CsGaTeSe in C2/m was studied in DFT (r2SCAN), where its ion-clamped dielectric constant (r²SCAN) equals 4.74. Within DFT (r2SCAN), Tb$_{2}$Mg$_{3}$Si$_{3}$O$_{12}$ in Iba2 is found to have a mass density of 5.17 g/cm³. Within DFT (r2SCAN), LiSi in P4/mmm is found to have a net spin moment of 0.0 μ_B/atom. Within a constant relaxation time in r2SCAN with spin-orbit coupling, RbK2As in Fm-3m, cubic (temperature: 600, doping: 21) is found to have a p-type Seebeck coefficient S (CRTA, p = 10²¹ cm⁻³, T = 600 K) of 211 uV/K. Within r2SCAN+rVV10 with independent particles and r2SCAN+rVV10's gap, CdSnAsP in I2$_{1}$2$_{1}$2$_{1}$ is found to have a high-frequency dielectric constant ε$_{∞}$ in the independent-particle approximation of 12.72 and a difference in optical absorption threshold between polarizations of 0.18 eV. Sn$_{3}$TaS$_{8}$ in P$\bar{3}$m1 (wavelength: 633, thickness: 200) was studied in DFT-PBEsol, where its CIE a* equals 0.00, its b* equals 4, its C* value in CIELAB colour space equals 4, its solar absorption efficiency of a flat surface equals 68 %, its visible light transmission (VLT) at 200 nm film thickness equals 0.0 % and its energy width of the hyperbolic regime equals 0.28 eV. CuF$_{3}$ in R$\bar{3}$c was studied in DFT (r2SCAN), where its largest atomic magnetic moment equals 1.12 Bohr magnetons. MgGaI$_{3}$ in R$\bar{3}$ was studied in hybrid DFT (HSE06), where its calculated energy gap equals 3.1 eV. Within DFT (r2SCAN), YSe in P6$_{3}$/mmc is found to have an average volume per atom of 24 A^3/atom. Experimentally, YSe (Fm-3m) has a volume of 23.19 Å³/atom (diffraction). CsVMoO$_{6}$ in Ima2 was studied in DFT (r2SCAN), where its mass density equals 4.69 g/cm³, its E$_{hull}$ (compound itself excluded from the hull) equals 8 meV atom⁻¹ and its crystal binding energy relative to isolated atoms equals 5.47 eV atom⁻¹. Within r2SCAN+rVV10, K$_{2}$AgIn$_{3}$Se$_{6}$ in C2/c is found to have a net spin moment of 0.0 μ_B/atom. Within a learned potential, Reuss's bound at 300 K, on a structure that the potential relaxed and DFT didn't, La$_{3}$Ni$_{3}$Sb$_{4}$ in I$\bar{4}$3d is found to have a MLIP-predicted bulk modulus (Reuss average) at 300 K of 79.7 GPa.